{"formula": "lead bromide (PbBr2)", "sg": "Cmce, orthorhombic", "case": "(001) plane strained biaxially by +1%", "xc": "HSE06", "calculated band-gap energy [eV]": 3.19, "lab value": "unstrained PbBr2 (Pnma): band gap = 4.1 eV (8 K, two-photon excitation spectroscopy)"}
{"formula": "InGa3Al2N6", "sg": "Cm, monoclinic", "case": "[100]–[010] shear strain: +3.38%", "xc": "HSE06@PBE", "calculated band-gap energy [eV]": 2.75}
{"formula": "Y3Au3Sb4", "sg": "I-43d, cubic", "case": "(001) plane strained biaxially by -1.2%", "xc": "PBEsol", "calculated band-gap energy [eV]": 0.55}
{"formula": "Pb4SnS4Se", "sg": "R3m", "case": "-1.6% biaxial strain in the (11-20) plane", "xc": "PBE", "remark": "doubtful: the gap is so narrow that the bands may be crossed or inverted", "calculated band-gap energy [eV]": 0.05}
{"formula": "CuSbOSe", "sg": "R3m, rhombohedral", "xc": "GLLB-SC", "remark": "doubtful: the k-points may have missed a band edge, or a crossing of bands", "calculated band-gap energy [eV]": 1.12}
{"formula": "octalithium plumbate (Li8PbO6)", "sg": "R-3, rhombohedral", "case": "(11-20) plane strained biaxially by -1%", "xc": "PBEsol", "calculated band-gap energy [eV]": 2.60}
{"formula": "ordered Cd0.5Zn0.5Se", "sg": "R3m, rhombohedral", "case": "(0001) plane strained biaxially by +1%", "xc": "RPBE", "calculated band-gap energy [eV]": 0.67, "lab value": "unstrained Cd0.5Zn0.5Se (alloy, F-43m): band gap = 2.1 eV (experimental value quoted from Adachi's 2009 compilation)"}
{"formula": "BiSbTe3", "case": "sheet, +3% biaxial strain in its plane", "xc": "PBE+D3(BJ)", "calculated band-gap energy [eV]": 0.57}
{"formula": "Mn3SnN", "sg": "Pm-3m, cubic", "xc": "revPBE", "calculated band-gap energy [eV]": 0.00}
{"formula": "Al3GaO6", "sg": "R3", "xc": "GW (G₀W₀@PBE)", "calculated band-gap energy [eV]": 7.36, "lab value": "Al3GaO6 (alloy, R-3c): band gap = 7.88 eV (film, XPS energy-loss onset)"}
{"formula": "Li4TeO5", "sg": "P-1, triclinic", "case": "(010) plane strained biaxially by -1.5%", "xc": "PW91", "calculated band-gap energy [eV]": 2.97}
{"formula": "K4HgCS", "sg": "R3m, rhombohedral", "case": "(0001) plane strained biaxially by +2%", "xc": "HSE06", "calculated band-gap energy [eV]": 0.81}
{"formula": "ordered Ca0.5Sr0.5HfO3", "sg": "P4/mmm, tetragonal", "xc": "HSE06@PBE", "calculated band-gap energy [eV]": 5.58}
{"formula": "AlAg", "sg": "P4/mmm, tetragonal", "xc": "PBEsol", "calculated band-gap energy [eV]": 0.00}
{"formula": "ordered Hf0.5Zr0.5SiO4", "sg": "I-4m2, tetragonal", "xc": "HSE06@PBE", "calculated band-gap energy [eV]": 6.82}
{"formula": "Si3Ge2Sn", "sg": "Imm2, orthorhombic", "case": "-2.4% [100] uniaxial strain", "xc": "PBE0", "remark": "doubtful: the step to a band edge, which was taken from another method's bands, may not hold here", "calculated band-gap energy [eV]": 1.41}